First-principles data

Within r2SCAN+rVV10, Hg11MoTe4S8 (P1) is found to have a maximum atomic magnetic moment μ_max of 1.56 μ_B, a magnetization of 0.00 T, a magnitude of the spin polarization at the Fermi level of 0.00 % and an energy by which FM order is favored over the best competing order of -8 meV per magnetic atom.
Within DFT-r2SCAN, NaGd2Al3Si2O12 (I41/acd, tetragonal) (remark: the magnetic order is undecided) is found to have a maximum atomic magnetic moment μ_max of 6.86 μ_B, a magnetization of 0.00 T and an energy by which FM order is favored over the best competing order of 0.0 meV per magnetic atom.
Fe4CoSiB2 (I4/mcm) was studied in DFT-r2SCAN, where its maximum atomic magnetic moment μ_max equals 2.27 μ_B, its magnetization equals 1.52 T, its magnitude of the spin polarization at the Fermi level equals 54 % and its energy by which FM order is favored over the best competing order equals 17 meV per magnetic atom. Experimentally, Fe4CoSiB2 (alloy, tetragonal Cr5B3 type, I4/mcm) has a saturation moment per atom of 0.905 μB (5 K, SQUID magnetometry).
the cesium silver chromium telluride Cs2AgCrTe4 (Fddd, orthorhombic) was studied in r2SCAN+rVV10, where its maximum atomic magnetic moment μ_max equals 2.58 μ_B, its magnetization equals 0.00 T, its magnitude of the spin polarization at the Fermi level equals 0.00 % and its energy by which FM order is favored over the best competing order equals -5 meV per magnetic atom.
Within DFT-r2SCAN, the cobalt nickel beryllium germanide CoNiBeGe (F-43m, cubic) is found to have a maximum atomic magnetic moment μ_max of 1.08 μ_B, a magnetization of 0.37 T, a magnitude of the spin polarization at the Fermi level of 34 % and an energy by which FM order is favored over the best competing order of 54 meV per magnetic atom.
Within DFT-r2SCAN, the tantalum manganese antimonide TaMnSb (I4/mmm, tetragonal) is found to have a maximum atomic magnetic moment μ_max of 3.94 μ_B, a magnetization of 0.78 T, a magnitude of the spin polarization at the Fermi level of 12 % and an energy by which FM order is favored over the best competing order of 43 meV per magnetic atom.
Tl7ReP8O16F16 (C2/m) was studied in r2SCAN+rVV10 (remark: the magnetic order is undecided), where its maximum atomic magnetic moment μ_max equals 4.24 μ_B, its magnetization equals 0.09 T and its energy by which FM order is favored over the best competing order equals 0.0 meV per magnetic atom.
intermetallic HfCoSn (F-43m, cubic) was studied in DFT-r2SCAN, where its maximum atomic magnetic moment μ_max equals 1.02 μ_B, its magnetization equals 0.00 T, its magnitude of the spin polarization at the Fermi level equals 0.00 % and its energy by which FM order is favored over the best competing order equals -16 meV per magnetic atom.